1. TaPtSi (Pnma, No. 62): r²SCAN calculated band gap 0.00 eV
2. SnPt2S6 (C2/m): r²SCAN calculated band gap 1.40 eV
3. Co4P4SeS3 (R3, No. 146), +2.4% biaxial strain in the (10-10) plane: HSE06 calculated smallest direct gap 2.151 eV
4. MgZn3O4 (P-43m, No. 215): HSE06 calculated band gap 3.05 eV; vs observed: Mg0.25Zn0.75O (alloy, wurtzite, P63mc): band gap = 3.8 eV (film, 300 K, optical absorption)
5. Cs3At2IBr3Cl3 (Cm, No. 8): TASK (remark: doubtful) hole mass (harmonic mean over directions) 1.568 m_e
6. Pb4SeS2Te (C2/m): HSEsol shear modulus (Hill average) 31.33 GPa, Young's modulus (Hill average) 79.18 GPa, highest zone-centre vibration of the computed cell 190.7 cm⁻¹, energy of mixing from Pb4S3Te and Pb4Se3Te in the C2/m structure -2.016 meV/atom, Poisson's ratio (Hill average) 0.264, longitudinal speed of sound in a polycrystal 3.467 km/s
7. calcium fluoroberyllate (I41/a, No. 88): PBE0 calculated band gap 11.13 eV
8. D022 vanadium trialuminide, +0.5% biaxial strain in the (110) plane: WC density of states within about 0.2 eV of the Fermi level 0.252 states/eV per atom, mean Fermi velocity 1.996 10⁵ m/s
9. 4H-gallium selenide: rVV10 volume 25.7 Å³ per atom; vs observed: volume = 24.41 Å³/atom (diffraction)
10. LaAlCN2O2 (P3m1): r2SCAN+rVV10 hole mass (harmonic mean over directions) 1.607 m_e
11. Al2Se5 (C2/m): rVV10 volume 25.7 Å³ per atom
12. HfRu2Ga (P4/mmm, No. 123): PET-OMat-S (machine-learned potential) elastic constant C44 87.27 GPa, Poisson's ratio (Hill average) 0.299, longitudinal speed of sound in a polycrystal 5.095 km/s, transverse speed of sound in a polycrystal 2.727 km/s, elastic Debye temperature 364.5 K
13. Zr2N2O (I4/mmm, No. 139): HSE06 calculated smallest direct gap 3.063 eV
14. LiZn2AlO4 (I-42m, No. 121): r²SCAN volume 10.9 Å³ per atom
15. Ge2Si3 (Cm, No. 8): HSE12s volume 21.1 Å³ per atom
16. TiPtPdZn (I-4m2, No. 119): HISS density of states within about 0.2 eV of the Fermi level 0.084 states/eV per atom
17. CsAlSe3 (Cc, No. 9), +1.6% biaxial strain in the (001) plane, other dimensions held: HSE06 mean distance to the nearest neighbour 2.654 Å
18. CaNi2InZn2 (P-3m1, No. 164): vdW-DF2 (remark: without LO-TO splitting) highest zone-center phonon 182 cm⁻¹
19. TiVGe (P4/nmm, No. 129): r²SCAN volume 15.0 Å³ per atom
20. InAl3As2P2 (P3m1, No. 156): PET-OMat-S (machine-learned potential) volume 23.5 Å³ per atom
21. TaNb4VC3 (P3m1, No. 156): PET-OMat-S (machine-learned potential) elastic constant C44 63.14 GPa, Poisson's ratio (Hill average) 0.324, longitudinal speed of sound in a polycrystal 6.168 km/s, transverse speed of sound in a polycrystal 3.150 km/s, elastic Debye temperature 439.1 K
22. CdHgZn2S4 (Amm2, No. 38): PET-OMat-S (machine-learned potential) shear modulus (Hill average) 24.21 GPa, Young's modulus (Hill average) 63.91 GPa, Poisson's ratio (Hill average) 0.320, longitudinal speed of sound in a polycrystal 4.225 km/s, transverse speed of sound in a polycrystal 2.174 km/s, elastic Debye temperature 254.2 K
23. Co5Al4Ge (P4/mmm), +1% uniaxial strain along [001]: GGA-PBEsol lowest optical phonon at the zone centre (negative if imaginary) 89.81 cm⁻¹
24. Ta2Co (I4/mcm, No. 140), -3% biaxial strain in the (001) plane: HSE06 volume 14.6 Å³ per atom; vs observed: unstrained Ta2Co (I4/mcm): volume = 15.49 Å³/atom (diffraction)